Computed values

Q: What does PBEsol give for trigonal SrGe2Te3 [No. 164]?
A: The electron effective mass is 0.16 m_e.

Task: estimate the rev-vdW-DF2 result for hexagonal NbAu2 [No. 191] (-3% biaxial strain parallel to (11-20)).
Answer: D(E) averaged from about 0.2 eV below to about 0.2 eV above EF 0.324 states/eV per atom, E(ε) − E(0) 39.61 meV atom⁻¹ and avg. in-plane stress (+ = tension) -13.22 GPa

Task: estimate the r2SCAN+D3(BJ) result for C5H7N11O6 [P-1] (at 1 GPa).
Answer: mean atomic volume 9.2 A^3/atom
In experiments on C5H7N11O6 (P-1) at ambient pressure, the volume is 9.97 Å³/atom (150 K, diffraction).

Task: estimate the LDA result for C26H12S8 [P-1].
Answer: theoretical bandgap 1.40 eV